| compound | symmetry | case | experiment | method | remark | result |
|---|---|---|---|---|---|---|
| cubic perovskite O₃SrTi | - | - | - | OFR2 | doubtful | orientationally averaged effective hole mass (harmonic average) 1.140 m0 |
| CTe₂ | Pa-3, #205 | - | - | SCAN+rVV10 | - | orientationally averaged effective hole mass (harmonic average) 0.636 m0 |
| IrLiO₆Si₂ | R3, #146 | - | - | GGA-PBEsol | doubtful | orientationally averaged effective hole mass (harmonic average) 3.837 m0 |
| 2H-Se₂W | - | sheared by +2.25% between the [11-20] and [1-100] axes | Se2W (2H (Bernal-stacked) bilayer, P63/mmc): hole mass = 0.38 m_e (few layers, 2 layers, scanning SET compressibility) | r²SCAN+rVV10 | - | orientationally averaged effective hole mass (harmonic average) 0.827 m0; strain energy Es 2.608 meV/atom; shear stress τ 1.788 GPa |
| O₃SnSr | Imma, #74 | under biaxial strain of -1% in the (100) plane | - | mBJ | - | orientationally averaged effective hole mass (harmonic average) 1.886 m0 |
| O₆TaTiY | P-31c, #163 | - | - | rSCAN | doubtful | orientationally averaged effective hole mass (harmonic average) 1.816 m0 |
| OSeSn | P3₁, #144 | under biaxial strain of -0.5% in the (0001) plane | - | LDA | - | orientationally averaged effective hole mass (harmonic average) 1.245 m0 |
| Al₄InP₄Sb | Imm2, #44 | - | - | r²SCAN | - | orientationally averaged effective hole mass (harmonic average) 0.337 m0; G_VRH 42.30 GPa; Hill-averaged Young's modulus 107.6 GPa; ν_VRH 0.271; HV (empirical estimate) 6.388 GPa |